{"formula": "(010)-oriented SrWO₄ surface", "sg": "P2/c", "case": "5.8 Å thick layer", "xc": "PBEsol", "calculated band gap Eg [eV]": 4.67}
{"formula": "(001)-oriented Rh₄InSe₈ surface", "sg": "F4̄3m", "case": "5.3 Å thick layer", "xc": "BEEF-vdW", "calculated band gap Eg [eV]": 0.00}
{"formula": "Mo4BSi", "sg": "P4/mcc", "case": "(101) surface, 5.5 Å film", "xc": "LDA", "calculated band gap Eg [eV]": 0.00}
{"formula": "MgTiZn₂", "case": "slab model of the (110) surface, approximately 9 Å thick, with Cd on the outermost Mg sites", "xc": "PBEsol", "calculated band gap Eg [eV]": 0.00}
{"formula": "Mg₂MnI₆", "sg": "P3̄1m", "xc": "rVV10", "calculated band gap Eg [eV]": 1.48}
{"formula": "Sr2UCu2S5", "sg": "C2/m", "case": "(010) surface, 5.9 Å film", "xc": "HSE06", "calculated band gap Eg [eV]": 1.09}
{"formula": "(112̄0)-oriented BaLaTe₂ surface", "sg": "R3̄m", "case": "9.3 Å thick layer", "xc": "HSE06", "calculated band gap Eg [eV]": 0.00}
{"formula": "Rh6SnPb", "sg": "Cmmm", "xc": "HSE12", "calculated band gap Eg [eV]": 0.00}
{"formula": "Cd5ZnSe6", "sg": "P31m", "xc": "HSE06", "calculated band gap Eg [eV]": 1.65}
{"formula": "(110)-oriented NiCuAl₂ surface", "sg": "P4/mmm", "case": "6.1 Å thick layer", "xc": "LDA (VWN)", "calculated band gap Eg [eV]": 0.00}
{"formula": "CeCuOS", "sg": "P4/nmm", "xc": "PBEsol", "calculated band gap Eg [eV]": 0.00}
{"formula": "LaPtGa2Ge", "sg": "Fmm2", "xc": "PBEsol", "calculated band gap Eg [eV]": 0.00}
{"formula": "MoCo₂", "sg": "Cmcm", "xc": "PBEsol+SOC", "calculated band gap Eg [eV]": 0.00}
{"formula": "(110)-oriented MoReS₂Te₂ surface", "sg": "Imm2", "case": "5.0 Å thick layer", "xc": "PBEsol", "calculated band gap Eg [eV]": 0.00}
{"formula": "(010)-oriented Ti₂TaAl₃ surface", "sg": "Cmmm", "case": "17.8 Å thick layer", "xc": "HSE06", "calculated band gap Eg [eV]": 0.00}
{"formula": "(100)-oriented La₃Pt₃Ni surface", "sg": "Imm2", "case": "10.1 Å thick layer", "xc": "HSE12s", "calculated band gap Eg [eV]": 0.00}
{"formula": "HfMnO4", "sg": "P2/c", "xc": "PBEsol+DMFT", "remark": "not the ground state", "calculated band gap Eg [eV]": 1.64}
{"formula": "W₄MoS₆Te₄", "sg": "Cm", "case": "2D form, 1L", "xc": "MS0", "calculated band gap Eg [eV]": 1.45}
{"formula": "(110)-oriented Sr₅Ca₂ surface", "sg": "C2/m", "case": "10.6 Å thick layer", "xc": "PBEsol", "calculated band gap Eg [eV]": 0.00}
{"formula": "brannerite-type ZnV₂O₆", "sg": "C2/m", "experimental value": "band gap 2.09 eV (powder, diffuse reflectance)", "xc": "MN12-SX", "calculated band gap Eg [eV]": 3.80}
{"formula": "MnSnSe₄", "sg": "P1̄", "xc": "HSE06", "calculated band gap Eg [eV]": 0.00}
{"formula": "InGa₂Te₃", "sg": "C2/m", "case": "2D form, N = 2 layers", "xc": "HSE06+D3", "calculated band gap Eg [eV]": 1.94}
{"formula": "Pt₅NiGe₄", "sg": "Amm2", "xc": "HISS", "calculated band gap Eg [eV]": 0.00}
{"formula": "ordered Cd₀.₄Zn₀.₆S", "sg": "C2", "xc": "HISS", "calculated band gap Eg [eV]": 3.19}
{"formula": "TiTa6Nb2", "sg": "P-3m1", "case": "(10-10) surface, 8.0 Å film", "xc": "HSEsol", "calculated band gap Eg [eV]": 0.00}
{"formula": "(101̄0)-oriented ReB2-type RuB₂ surface", "case": "5.0 Å thick layer", "experimental value": "bulk RuB2 (orthorhombic layered, puckered boron honeycomb, Pmmn): band gap 0 eV (metallic, no gap)", "xc": "LDA", "calculated band gap Eg [eV]": 0.00}
{"formula": "(100)-oriented Ag₇Cu₂ surface", "sg": "C2/m", "case": "13.0 Å thick layer", "xc": "HSE12s", "calculated band gap Eg [eV]": 0.00}
{"formula": "Be₂SnSiP₄", "sg": "I4̄", "xc": "GW (G0W0@r2SCAN)", "calculated band gap Eg [eV]": 1.76}
{"formula": "Cs₂Cd₂SnTe₄", "sg": "C2/m", "xc": "HSE06", "calculated band gap Eg [eV]": 1.48}
{"formula": "Ca₂Ag₂Zn", "sg": "C2/m", "xc": "HSE06", "calculated band gap Eg [eV]": 0.00}
{"formula": "ordered AlSb₀.₅P₀.₅", "sg": "P4̄m2", "xc": "evGW0@r2SCAN", "calculated band gap Eg [eV]": 1.44}
{"formula": "(100)-oriented V₄Ru₄Ir₅ surface", "sg": "I4/m", "case": "9.7 Å thick layer", "xc": "HSE12s", "calculated band gap Eg [eV]": 0.00}